Simulation summary

Compound; Symmetry; Theory; Remark; Result; lab value
Al2NP; P3m1; DFT-PBE; doubtful; "Voigt–Reuss–Hill shear modulus 53.79 GPa; VRH-averaged elastic modulus E 139.0 GPa; C11 175.6 GPa; C12 76.97 GPa; C13 66.89 GPa; C33 235.9 GPa"; -
lithium aluminum disulfide (LiAlS2); P3m1, trigonal; PET-MAD-S 1.6 (machine-learned potential); -; "Voigt–Reuss–Hill shear modulus 21.02 GPa; VRH-averaged elastic modulus E 54.29 GPa; C11 91.86 GPa; C12 38.52 GPa; C13 20.01 GPa; C33 62.74 GPa"; -
wurtzite indium(III) arsenide; -; PET-MAD-S 1.6+D3(BJ) (machine-learned potential); -; "Voigt–Reuss–Hill shear modulus 26.20 GPa; VRH-averaged elastic modulus E 68.34 GPa; C11 95.24 GPa; C12 44.37 GPa; C13 32.64 GPa; C33 114.3 GPa"; InAs (F-43m): shear modulus = 28 GPa, Young's modulus = 76 GPa (polycrystal)
Sn2Ge2SSe3; R-3m; PET-MAD-S 1.6 (machine-learned potential); -; "Voigt–Reuss–Hill shear modulus 31.03 GPa; VRH-averaged elastic modulus E 78.49 GPa; C11 93.15 GPa; C12 28.88 GPa; C13 43.11 GPa; C33 83.87 GPa"; -
2H-gallium(III) arsenide; -; GFN1-xTB (tight binding); -; "Voigt–Reuss–Hill shear modulus 28.62 GPa; VRH-averaged elastic modulus E 72.96 GPa; C11 96.65 GPa; C12 36.66 GPa; C13 25.77 GPa; C33 116.2 GPa"; "GaAs (F-43m): Young's modulus = 116 GPa; GaAs (zincblende, F-43m): shear modulus = 48.8 GPa (isotropic polycrystal average)"
InScN2; P4/mmm, tetragonal; PET-OMAD-S (machine-learned potential); -; "Voigt–Reuss–Hill shear modulus 116.4 GPa; VRH-averaged elastic modulus E 287.7 GPa; C11 368.8 GPa; C12 71.31 GPa; C13 116.2 GPa; C33 292.1 GPa"; -
CdCsP3O6; R3, rhombohedral; MACE-MPA-0+D3(BJ) (machine-learned potential); -; "Voigt–Reuss–Hill shear modulus 14.68 GPa; VRH-averaged elastic modulus E 38.45 GPa; C11 37.46 GPa; C12 23.50 GPa; C13 23.99 GPa; C33 118.3 GPa"; -
ScAgCaN2; R3m, rhombohedral; PET-MAD-S 1.6 (machine-learned potential); -; "Voigt–Reuss–Hill shear modulus 36.01 GPa; VRH-averaged elastic modulus E 94.84 GPa; C11 173.0 GPa; C12 69.51 GPa; C13 59.18 GPa; C33 94.68 GPa"; -
aluminum antimonide (AlSb); F-43m, cubic; DFT-PBEsol; -; "Voigt–Reuss–Hill shear modulus 29.18 GPa; VRH-averaged elastic modulus E 74.19 GPa; C11 80.95 GPa; C12 40.57 GPa; C44 37.35 GPa"; shear modulus = 31.9 GPa, Young's modulus = 83 GPa (polycrystal, 298 K), C11 = 89.39 GPa (sphalerite, 300 K, ultrasonic wave propagation), C12 = 44.27 GPa (single crystal, 300 K), C44 = 41.55 GPa (sphalerite, 300 K, ultrasonic wave propagation)
In2GaAl2As5; R3m; PET-MAD-S 1.6 (machine-learned potential); -; "Voigt–Reuss–Hill shear modulus 32.85 GPa; VRH-averaged elastic modulus E 83.66 GPa; C11 109.9 GPa; C12 39.55 GPa; C13 32.93 GPa; C33 123.5 GPa"; -
Ta2Hf3Si; P63/mmc; PET-OMat-S (machine-learned potential); -; "Voigt–Reuss–Hill shear modulus 57.54 GPa; VRH-averaged elastic modulus E 150.8 GPa; C11 201.4 GPa; C12 78.92 GPa; C13 107.6 GPa; C33 210.4 GPa"; -
spinel ZnSc2O4; -; MACE-MPA-0 (machine-learned potential); -; "Voigt–Reuss–Hill shear modulus 70.01 GPa; VRH-averaged elastic modulus E 183.0 GPa; C11 224.4 GPa; C12 124.5 GPa; C44 87.81 GPa; VRH Poisson's ratio 0.307"; -